According to HSE06, Cu2K3Cl9 (space group P-3m1, no. 164) has a largest unsigned sphere-projected magnetic moment among copper sites of 0.77 Bohr magnetons and a largest unsigned sphere-projected magnetic moment among chlorine sites of 0.21 Bohr magnetons.
According to r2SCAN+rVV10, AgBaPoF (space group P4/nmm, no. 129) has a Ba-site Vzz of 6.45 ×10²¹ V/m², a Ba quadrupolar asymmetry parameter ηQ of 0.00, a magnitude of CQ(Ba) of 36.8 MHz, a highest ν_NQR(Ba) of 18.4 MHz, an Ag-site Vzz of -1.27 ×10²¹ V/m² and an Ag quadrupolar asymmetry parameter ηQ of 0.00.
At the r2SCAN+rVV10 level, SnAg2Te3 (space group Fdd2, no. 43) shows a Pugh's ductility index (B/G) of 3.53, a longitudinal sound velocity of 3.10 km s⁻¹, a transverse sound velocity of 1.41 km s⁻¹, an average acoustic velocity of 1.58 km s⁻¹, a TD of 147 K and a minimal lattice thermal conductivity (k_min) of 0.32 W m-1 K-1.
According to HSE06, AgCuK4Sb2 (space group C2/m, no. 12) has a calculated VBM–CBM gap of 1.7 eV.
At the r2SCAN level, Pt4Mg9Sc11 (space group Cmmm, no. 65) shows a dNN(Sc–Pt) of 2.68 Å, a dNN(Mg–Pt) of 2.95 Å, a smallest magnesium–magnesium separation d_min of 3.03 Å and a dNN(Sc–Mg) of 3.04 Å.
According to r2SCAN, LiRuF6 (space group R-3) has a mean Bader basin volume V_Bader of Li of 3.0 Å³, a mean Bader basin volume V_Bader of Ru of 9.3 Å³ and a mean Bader basin volume V_Bader of F of 14.4 Å³.
Measurements on C12H8Cl2N2 (P21/c) find a volume of 11.32 Å³/atom (100 K, diffraction). According to r2SCAN+rVV10, C12H8Cl2N2 (space group P2_1/c, no. 14) has a mean atomic volume of 11 Å^3/atom.
At the r2SCAN+rVV10 level, Pt3PdSe8 (space group R-3m, no. 166) shows a bulk elastic modulus of 40 GPa.